First-principles data

Sr2RuFeO6 (space group C2/m) (-0.5% strain applied along the [100] axis) was studied in DFT (PBEsol) (remark: doubtful), where its volume equals 11.5 Å³/atom.
Within HSE03, L12 Ni3Al is found to have a volume of 11.1 Å³/atom.
Within DFT (r2SCAN), Li3PO4 (space group Pnma) (+3% biaxial strain in the (010) plane) is found to have a volume of 10.1 Å³/atom. Experiment gives unstrained Li3PO4 (Pnma) a volume of 9.89 Å³/atom (diffraction).
Within HISS, Lu2ZnNi2 (space group Immm) (-1.5% strain applied along the [100] axis) is found to have a volume of 17.4 Å³/atom.
C14H18Ag2Cl4N2 (space group C2/m) (under biaxial strain of +3% in the (001) plane) was studied in rVV10, where its volume equals 11.6 Å³/atom.
Within MACE-MPA-0 (machine-learned potential), Ca2Co3As4 (space group P4mm) is found to have a volume of 17.6 Å³/atom.
ZrSe3 (space group P21/m) (+1.6% uniaxial strain along [001]) was studied in HSE06+D3, where its volume equals 24.5 Å³/atom. When unstrained ZrSe3 (P21/m) is measured, the volume is 23.74 Å³/atom (diffraction).
TiPt2Al5 (space group I4/mmm) (+1.2% strain applied along the [100] axis) was studied in PET-OMAD-S (machine-learned potential), where its volume equals 15.1 Å³/atom.